DFT results

Compound  Space group  Method  Result  experiment
Ba2TeO5  C2/c  r2SCANh  computed least direct gap 4.28 eV; computed band gap with spin-orbit coupling 4.29 eV; density 6.32 g/cm³; energy above competing phases 39 meV/atom  -
Ca9Ge5  P63/m  HSE06  computed least direct gap 0.55 eV  -
half-Heusler MgLiP  F-43m  HSE06  computed least direct gap 3.32 eV  -
rhombohedral CrIn3O6  R-3  HSE06  computed least direct gap 3.05 eV; computed band gap with spin-orbit coupling 2.99 eV  -
Si2ON2  Cmc21  r2SCANh  computed least direct gap 6.44 eV; density 2.82 g/cm³; energy above competing phases -26 meV/atom  density = 2.84 g/cm³ (sinoite, calculated density)
monoclinic AuBiO2  P2_1/m  HSE06  computed least direct gap 2.45 eV  -
monoclinic CuYTe2  C2/m  HSE06  computed least direct gap 1.14 eV; computed band gap with spin-orbit coupling 0.77 eV  CuYTe2 (low-temperature trigonal, P-3m1): band gap = 0.6 eV (ceramic)
orthorhombic Sn2CaO5  Cmcm  HSE06  computed least direct gap 3.36 eV; computed band gap with spin-orbit coupling 3.29 eV; density 5.23 g/cm³; energy above competing phases 80 meV/atom  -
CdGeN2  Pna21  HSE06  computed least direct gap 2.27 eV; computed band gap with spin-orbit coupling 2.26 eV  -
Mg3SeS2  Cc  HSE06  computed least direct gap 4.14 eV; computed band gap with spin-orbit coupling 4.08 eV  -
orthorhombic MoGa2O6  Pbcn  r2SCAN+rVV10  computed least direct gap 2.17 eV  -
triclinic SnZnCu2SeS3  P1  HSE06  computed least direct gap 1.16 eV; computed band gap with spin-orbit coupling 1.15 eV  -